GFN1-xTB (tight binding) predicts that SnSi3 [P2/m] has a cell volume per atom of 24.1 Å³/atom. BEEF-vdW predicts that rhombohedral KAuF6 [R-3, rhombohedral] has a cell volume per atom of 16.3 Å³/atom. Experiment gives KAuF6 (R-3m) a volume of 14.83 Å³/atom (diffraction). AM05 gives orthorhombic Mg4MnSe2Te3 [Imm2, orthorhombic] (remark: not the ground state) a cell volume per atom of 30.5 Å³/atom. r2SCAN+rVV10 gives orthorhombic NaIn2Cl3 [Immm, orthorhombic] a cell volume per atom of 27.5 Å³/atom. DFT (PBEsol) gives Rh2O3(II)-type Ga2O3 (-1% uniaxial strain along [001]) a cell volume per atom of 9.4 Å³/atom. Experiment gives unstrained Ga2O3 (C2/m) a volume of 10.44 Å³/atom (273 K, diffraction). DFT (r2SCAN) gives Zn4OS3 [P-43m] a cell volume per atom of 17.4 Å³/atom. BEEF-vdW predicts that orthorhombic SrLuAgSe3 [Cmcm, orthorhombic] has a cell volume per atom of 26.1 Å³/atom. DFT (PBEsol) gives hexagonal LaAuGe [P-6m2, hexagonal] a cell volume per atom of 23.3 Å³/atom. When LaAuGe (P63mc) is measured, the volume is 23.45 Å³/atom (diffraction). DFT (PBEsol) predicts that Cd3Zn2S4Se [R3m] (-1.5% uniaxial strain along [11-20]) has a cell volume per atom of 22.9 Å³/atom. hybrid DFT (HSE06) predicts that cubic ordered InSb0.25As0.75 [Pm-3m, cubic] has a cell volume per atom of 24.2 Å³/atom. LAK gives hexagonal LaAuZn [P-6m2, hexagonal] a cell volume per atom of 24.8 Å³/atom. optB88-vdW gives La2LuAlS6 [R3] a cell volume per atom of 22.9 Å³/atom. DFT (PBEsol) predicts that Sc2HfN [Immm] (+2.4% biaxial strain in the (001) plane) has a cell volume per atom of 18.1 Å³/atom. DFT (r2SCAN) gives tetragonal ZrAgGe2 [P4/nmm, tetragonal] a cell volume per atom of 18.1 Å³/atom. hybrid DFT (HSE06) predicts that VRuNi [P-6m2] has a cell volume per atom of 12.2 Å³/atom. hybrid DFT (HSE06) predicts that tetragonal PdNiSn [P42/mmc, tetragonal] has a cell volume per atom of 17.0 Å³/atom. rev-vdW-DF2 gives rhombohedral Ag3TaS3Te [R3m, rhombohedral] a cell volume per atom of 28.4 Å³/atom. DFT (r2SCAN) predicts that monoclinic NaICl2 [C2/c, monoclinic] (-1% biaxial strain in the (001) plane) has a cell volume per atom of 30.1 Å³/atom. DFT-LDA gives B2 CoAl [Pm-3m, cubic] a cell volume per atom of 10.9 Å³/atom. DFT (r2SCAN) gives monoclinic LaZnIn2 [C2/m, monoclinic] a cell volume per atom of 25.3 Å³/atom. hybrid DFT (HSE06) gives tetragonal CaMg2Pt2 [I4/mmm, tetragonal] a cell volume per atom of 20.7 Å³/atom. r2SCAN+rVV10 gives monoclinic ordered Sn0.75Ge0.25O2 [C2/m, monoclinic] a cell volume per atom of 11.3 Å³/atom. hybrid DFT (HSE06) predicts that monoclinic NiWO4 [P2/c, monoclinic] (+1% biaxial strain in the (001) plane) (remark: not the ground state) has a cell volume per atom of 10.8 Å³/atom. Measurements on unstrained NiWO4 (P2/c) find a volume of 10.65 Å³/atom (diffraction). DFT-LDA predicts that cubic perovskite BaSnO3 has a cell volume per atom of 13.6 Å³/atom. Experiment gives it a volume of 13.87 Å³/atom (diffraction). DFT-LDA gives TlTaF6 [Fm-3m] a cell volume per atom of 24.2 Å³/atom. DFT (r2SCAN) gives cubic MgLa2Ag [Fm-3m, cubic] a cell volume per atom of 29.7 Å³/atom. GAM predicts that cubic NbNi2Sn [Fm-3m, cubic] has a cell volume per atom of 14.8 Å³/atom. In the lab, it shows a volume of 14.74 Å³/atom (diffraction). BEEF-vdW gives monoclinic K2CuF2Br2 [C2/m, monoclinic] a cell volume per atom of 24.6 Å³/atom. DFT (PBEsol) predicts that LiLaS2 [R3m] has a cell volume per atom of 23.7 Å³/atom. AM05 predicts that orthorhombic ordered Cs0.75Rb0.25Br0.75I0.25 [Amm2, orthorhombic] has a cell volume per atom of 49.9 Å³/atom. r2SCAN+rVV10 gives hexagonal CoB [P63/mmc, hexagonal] a cell volume per atom of 8.0 Å³/atom. As measured, CoB (Pnma) has a volume of 7.86 Å³/atom (diffraction). DFT (r2SCAN) predicts that monoclinic In2Al2N3As [Cm, monoclinic] has a cell volume per atom of 15.6 Å³/atom.